DFT results

crystal, symmetry, functional, result, experiment
AgZn3C4O12, C2, HSE06, calculated smallest direct gap 1.28 eV, -
RuAg3Cl2F6, C2/m, HSE06, calculated smallest direct gap 1.10 eV, -
MnMgTlCl6, P-3, HSE06, calculated smallest direct gap 1.76 eV; calculated fundamental gap including spin–orbit effects 1.57 eV, -
Ba2Y(CO3)2F3, Pbcn, HSE06, calculated smallest direct gap 7.38 eV; calculated fundamental gap including spin–orbit effects 7.36 eV, -
NiAgCaF6, C2/c, HSE06, calculated smallest direct gap 1.96 eV, -
Na4SeO5, I4, HSE06, calculated smallest direct gap 3.58 eV; calculated fundamental gap including spin–orbit effects 3.35 eV, -
HfNa2Si4O11, C2/c, HSE06, calculated smallest direct gap 6.54 eV; calculated fundamental gap including spin–orbit effects 6.45 eV; calculated E_g^dir (with SOC) 6.54 eV, -
IrK2O4, C2/m, HSE06, calculated smallest direct gap 1.61 eV, -
GeSe, Cmcm, HSE06, calculated smallest direct gap 1.13 eV; calculated fundamental gap including spin–orbit effects 0.78 eV, "GeSe (Pnma): band gap 1.08 eV (powder, optical reflectance); GeSe (orthorhombic layered, Pnma): smallest direct gap 1.21 eV (300 K, photoreflectance)"
KPd2P3O12, R-3, HSE06, calculated smallest direct gap 2.92 eV; calculated fundamental gap including spin–orbit effects 2.89 eV, -
MnAc2O2Se2, P-4m2, HSE06, calculated smallest direct gap 3.17 eV; calculated fundamental gap including spin–orbit effects 3.07 eV, -
BaBeNpN3, P-1, r2SCAN, calculated smallest direct gap 0.75 eV; calculated fundamental gap including spin–orbit effects 0.51 eV, -
C6H6N2O, P21/c, HSE06, calculated smallest direct gap 4.85 eV; calculated fundamental gap including spin–orbit effects 4.72 eV, -
GeHF5, Cc, HSE06, calculated smallest direct gap 7.94 eV; calculated fundamental gap including spin–orbit effects 7.94 eV, -
tetragonal TcCsO4, -, HSE06, calculated smallest direct gap 5.11 eV; calculated fundamental gap including spin–orbit effects 5.07 eV, -
Ba3Y2MoO9, P-3m1, HSE06, calculated smallest direct gap 3.24 eV; calculated fundamental gap including spin–orbit effects 3.15 eV, -